First-principles data

cubic intermetallic Pd2AuHg in Fm-3m was studied in PBEsol, where its volume equals 16.5 Å³ per atom. GeSi2N4 in Pm (-2.4% biaxial strain in the (100) plane) was studied in r²SCAN+rVV10, where its theoretical smallest direct gap equals 4.555 eV. ZrSiO4 in P4/nbm was studied in WC, where its theoretical band gap equals 3.35 eV. Measurements on ZrSiO4 (phase not stated) find a band gap of 6.5 eV. trigonal Hf2VSe6 (hafnium vanadium selenide) in P-3m1 was studied in MS2 (remark: doubtful), where its theoretical band gap equals 0.00 eV. Within PBEsol, monoclinic Ga4P2SbAs in Cm (+2.4% biaxial strain parallel to (001), zero out-of-plane strain) is found to have an energy relative to the unstrained cell of 12.04 meV/atom and a mean in-plane stress, positive in tension of 3.513 GPa. wurtzite cadmium sulfide in P63mc (-2.4% biaxial strain parallel to (0001), zero out-of-plane strain) was studied in Stillinger-Weber (force field), where its lowest optical phonon at the zone centre (negative if imaginary) equals 98.28 cm⁻¹. Within PBEsol, TaWMo2As4 in Pmm2 is found to have a density of states within about 0.4 eV of the Fermi level of 0.522 states/eV per atom. rutile germanium dioxide was studied in HSE06, where its theoretical band gap equals 3.11 eV. Experimentally, GeO2 (P42/mnm) has a band gap of 4.68 eV (rutile, 10 K, optical absorption).